Simulation summary

Compound & Symmetry & Case & measured & Theory & Remark & Maximum zone-center phonon frequency (no LO-TO splitting) [cm^-1] \\
\hline
antiperovskite Ca3SnO & Pm-3m & +1.5% biaxial strain in the (111) plane, other dimensions held & - & vdW-DF2 & without LO-TO splitting & 267 \\
Mo₂CaO₅ & P2₁/m & under biaxial strain of +1.5% in the (100) plane & - & PET-MAD-S 1.6 (machine-learned potential) & without LO-TO splitting & 806 \\
TiGa2Al3 & P-4m2 & - & - & DFT (PBEsol) & without LO-TO splitting & 333 \\
NiPt₂CoSi₂ & R3m & +1.5% (0001) biaxial strain, out-of-plane dimension fixed & - & DFT (PBEsol) & without LO-TO splitting & 366 \\
SnCuNi₂ & I4/mmm & under biaxial strain of +2% in the (001) plane & - & PET-MAD-S 1.6 (machine-learned potential) & without LO-TO splitting & 236 \\
IrMoTaTi & F4̄3m & - & - & PET-OMat-S (machine-learned potential) & without LO-TO splitting & 242 \\
CdPb₄Te₅ & R3̄m & - & - & PET-OMAD-S (machine-learned potential) & without LO-TO splitting & 122 \\
Sn4MgSe2Te3 & R3m & - & - & DFT (r2SCAN) & without LO-TO splitting & 202 \\
Zr4AuGaN2 & P-6m2 & - & - & hybrid DFT (HSE06) & without LO-TO splitting & 517 \\
PtFrF₆ & R3̄m & under biaxial strain of +2% in the (0001) plane & - & PET-MAD-S 1.6 (machine-learned potential) & doubtful: it relaxed to a cell whose proportions differ from the given one's by over 8%; without LO-TO splitting & 626 \\
Zn5SSe4 & R3m & - & - & Stillinger-Weber (force field) & without LO-TO splitting & 438 \\
Ca₂SrO₃ & P3̄m1 & under 6 GPa pressure & - & DFT (r2SCAN) & without LO-TO splitting & 532 \\
RhFeSi₂ & P4/mmm & - & - & MACE-MPA-0 (machine-learned potential) & without LO-TO splitting & 330 \\
AlNaSe₂ & R3̄m & - & - & PET-OMat-S (machine-learned potential) & without LO-TO splitting & 364 \\
RhAgNa₂Cl₆ & R3 & - & - & DFT (r2SCAN) & without LO-TO splitting & 309 \\
indium phosphate & Cmcm & at the lattice parameters of BiPO₄ & - & DFT (r2SCAN) & without LO-TO splitting & 999 \\
Al₂Ru₃Si & P4/mmm & - & - & hybrid DFT (HSE06) & without LO-TO splitting & 407 \\
Si₇C & Amm2 & sheared by +2.25% between the [100] and [001] axes & - & MACE-MPA-0 (machine-learned potential) & without LO-TO splitting & 508 \\
ZrRh & Pm3̄m & - & - & MACE-MPA-0 (machine-learned potential) & without LO-TO splitting & 123 \\
Mg4CuGa & I422 & - & - & DFT (PBEsol) & without LO-TO splitting & 270 \\
4H-gallium selenide & - & [112̄0] axis strained by +2%, remaining dimensions unchanged & unstrained GaSe (ε, P-6m2): highest zone-centre phonon = 308 cm⁻¹ (298 K, A1' mode, Raman) & r²SCAN+D3(BJ) & without LO-TO splitting & 306 \\
Al₃P₂As & C222 & under 1.5 GPa pressure & - & DFT (PBEsol) & without LO-TO splitting & 444 \\
RuGe₂ & C2/m & - & - & PET-MAD-S 1.6 (machine-learned potential) & without LO-TO splitting & 314 \\
rock salt indium arsenide & - & under biaxial strain of +2% in the (001) plane & unstrained InAs (zincblende, F-43m): highest zone-centre phonon = 217.4 cm⁻¹ (300 K, polarized micro-Raman) & HISS & without LO-TO splitting & 132 \\